First-principles data

compound	space group	system	theory	remark	result	experiment
ordered WS1.5Se0.5	P3m1	-0.5% biaxial strain in the (0001) plane	rSCAN	-	computed smallest direct gap 1.611 eV	-
AgCd2InS4 (silver cadmium indium sulfide)	Pmn21	on the lattice of AgCd2GaS4	GGA-PBE	-	computed band gap 0.91 eV	-
ordered GeS0.25Se0.25Te0.5	Pm	+1.12% shear strain between [100] and [010]	rev-vdW-DF2	-	mean electron mass 0.33 m_e	-
Sr2GaTaO6	Fm-3m	-	GGA-PBEsol	-	density 7.065 g/cm³; mean distance to the nearest neighbour 2.134 Å; lattice constant a 7.887 Å; mean distance from the Ta site to its 6 nearest neighbours 1.974 Å	-
monoclinic indium monoselenide	C2/m	+3.6% biaxial strain in the (001) plane	PET-MAD-S 1.6+D3(BJ) (machine-learned potential)	without LO-TO splitting	top optical phonon 211 cm-1	unstrained InSe (γ (3R), R3m): highest zone-centre phonon = 225 cm⁻¹ (single crystal, A1 nonpolar mode, Raman scattering)
SrCaZrRuO6	Pmmm	-	GGA-PBEsol	doubtful	density of states within about 0.2 eV of the Fermi level 0.426 states/eV per atom; spin polarisation near the Fermi level 0.72 %; largest spin moment on one atom 0.335 μB	-
CoAuCu2Sn4 intermetallic	P3m1	-	revTPSS	-	volume 18.5 Å³/atom	-
ordered In0.75Al0.125Ga0.125S	Amm2	+2.4% biaxial strain in the (010) plane	r²SCAN	-	lattice constant a 11.49 Å; lattice constant b 11.40 Å; lattice constant c 6.440 Å; density 4.099 g/cm³; mean distance to the nearest neighbour 2.479 Å; shortest distance from Ga to its first shell of neighbours 2.290 Å	-
Fe6Zn2BN	P4/mmm	-	MACE-MPA-0 (machine-learned potential)	-	shear modulus (Hill average) 81.70 GPa; Young's modulus (Hill average) 215.0 GPa; elastic constant C11 336.2 GPa; elastic constant C12 118.7 GPa; elastic constant C13 129.5 GPa; elastic constant C33 320.6 GPa	-
NaCl-type magnesium selenide	-	+1.5% uniaxial strain along [110], other dimensions held	GGA-PBE	-	energy relative to the unstrained cell 1.652 meV/atom; uniaxial stress, positive in tension 1.660 GPa	-
Ti13Cr8Al9 intermetallic	R3m	-	GGA-PBE	-	energy of formation -0.12 eV/atom	-
ordered InP0.75As0.25	P-4m2	-	AM05	-	lowest optical phonon at the zone centre (negative if imaginary) 51.32 cm⁻¹	-
AuCu3-type ScIn3	Pm-3m	-0.5% biaxial strain in the (111) plane	r²SCAN	-	lattice constant a 4.488 Å; density 7.151 g/cm³; mean distance to the nearest neighbour 3.164 Å; shortest distance from In to its first shell of neighbours 3.164 Å; longest distance from In to its first shell of neighbours 3.183 Å; strain normal to the (111) plane 0.405 %	unstrained ScIn3 (Pm-3m): a = 4.46 Å (diffraction)
SnCdS2 (tin cadmium sulfide)	P4mm	at 1 GPa	GGA-PBEsol	-	mean Fermi velocity 3.933 10⁵ m/s	-
NaCl-type barium sulfide	-	-	GGA-PBE	-	volume 33.4 Å³/atom	volume = 32.58 Å³/atom (diffraction)
SiGe	P-3m1	-	LDA	-	volume 21.2 Å³/atom	-
FeCo7 intermetallic	Cmm2	+2% uniaxial strain along [010], other dimensions held	GGA-PBE	-	computed band gap 0.00 eV	-
Ca2WN2 (calcium tungsten nitride)	C2/m	-	LDA	-	density of states within about 0.2 eV of the Fermi level 0.409 states/eV per atom	-
CuAu-ordered In0.5Ga0.5Sb	P-4m2	-1.2% uniaxial strain along [100]	GGA-PBE	-	volume 33.5 Å³/atom	-
AlN	F-43m	-	PBE+D3	-	computed band gap 3.30 eV	band gap = 5.34 eV (zinc blende, indirect)
Ta2O5 (tantalum pentoxide)	Cmmm	-2% uniaxial strain along [010]	HSE06@PBE	-	computed band gap 3.87 eV	unstrained Ta2O5 (phase not stated): band gap = 4.0 eV
Ga5AlN3Sb3	Pm	-	GGA-PBE	-	volume 22.8 Å³/atom	-
Sc2PI3	P4/mmm	-	GGA-PBE	-	volume 30.3 Å³/atom	-
ordered In0.125Ga0.75Al0.125N	Pm	-1% biaxial strain in the (010) plane	GGA-PBEsol	-	lattice constant a 5.173 Å; lattice constant b 3.233 Å; lattice constant c 11.06 Å; density 6.032 g/cm³; mean distance to the nearest neighbour 1.932 Å; shortest distance from In to its first shell of neighbours 2.083 Å	-
ordered Sn0.5Si0.5SSe	C2	+3% biaxial strain in the (001) plane	GLLB-SC	-	computed band gap 2.99 eV	-
PbSnO2 (lead tin oxide)	R3m	-	PBE0@PBE	-	computed band gap 2.35 eV	-
gamma-Si3N4	Fd-3m	+2.4% biaxial strain in the (001) plane	GFN1-xTB (tight binding)	-	mean electron mass 0.93 m_e	Si3N4 (amorphous): electron mass = 0.5 m_e (film, approximate value)
ordered Ge0.125Si0.875	C2/m	-0.75% biaxial strain in the (010) plane	LDA	-	computed band gap 0.46 eV	-
ordered PbTi0.5Hf0.5O3	P4/mmm	-	HSE	-	computed band gap 3.60 eV	-
ScGaO3 (scandium gallium oxide)	R32	R32 order with 12% unlike pairs	MACE-MPA-0 (machine-learned potential)	-	volume 11.0 Å³/atom	-
ordered Cd0.5Zn0.5S0.5Se0.5	P3m1	-	GGA-PBEsol	-	bulk modulus 63 GPa	-
CrPS4 (chromium thiophosphate)	C2/m	-1.5% biaxial strain in the (001) plane	rev-vdW-DF2	-	lattice constant a 10.73 Å; lattice constant b 7.113 Å; lattice constant c 6.153 Å; density 2.990 g/cm³; mean distance to the nearest neighbour 2.110 Å; shortest distance from Cr to its first shell of neighbours 2.374 Å	CrPS4 (C2/m): a = 10.857, b = 7.248, c = 6.142 Å (powder X-ray diffraction, on the paper's own axes); unstrained CrPS4 (C2): density = 2.88 g/cm³ (directly measured density)